DFT results

compound; symmetry; system; method; remark; result; experimental value
PtNi3Si4; No. 146; -; PBEsol; -; enthalpy of formation -0.46 eV per atom; -
Hf3Zr5N8; P-6m2; P-6m2 order with 38% unlike pairs; r²SCAN; -; "lattice parameter a 3.167 Å; lattice constant c 21.85 Å; calculated density 9.660 g cm⁻³; ⟨dNN⟩ 2.274 Å"; -
Ni2Ga; No. 194; -; PW91; doubtful; average DOS within approximately ±0.2 eV of the Fermi level 0.487 states/eV per atom; -
wurtzite gallium monophosphide; -; (0001) biaxial strain, ε = +0.75%; LDA; -; "harmonic mean of the directional hole effective masses 0.246 m₀; E(ε) − E(0) 1.394 meV atom⁻¹; average in-plane normal stress (+ tensile, − compressive) 1.541 GPa"; unstrained GaP (F-43m): hole mass = 0.6 m_e (single value)
In2O3 (indium sesquioxide); No. 167; with the lattice vectors of Ti2O3; LDA; -; frequency of the lowest Γ-point optical mode (negative values denote imaginary frequencies) 96.58 cm-1; -
CaIn; No. 221; -1% strain applied along the [111] axis; PET-MAD-S 1.6 (machine-learned potential); -; average volume per atom 27.9 Å^3/atom; -
Sn2GeSe3; No. 164; (0001) biaxial strain, ε = -2.25%; PBEsol; -; computed band-gap energy 0.00 eV; -
Ge3Hf3N8; No. 146; -; r²SCAN+rVV10; -; computed band-gap energy 1.59 eV; -
Fe3Si (triiron silicide); No. 221; -; r²SCAN; -; average volume per atom 11.6 Å^3/atom; Fe3Si (Fm-3m): volume = 11.24 Å³/atom (diffraction)
ordered AlP0.25As0.5Sb0.25; No. 8; -; PET-MAD-S 1.6+D3(BJ) (machine-learned potential); without LO-TO splitting; ω_max(Γ) 413 cm-1; -
Fe3Co3Pt2; No. 47; -; PBEsol; -; computed band-gap energy 0.00 eV; -
ZrWC2; No. 187; -; PW91; -; "average DOS within approximately ±0.2 eV of the Fermi level 0.642 states/eV per atom; Fermi-surface average of vF 3.052 10⁵ m/s"; -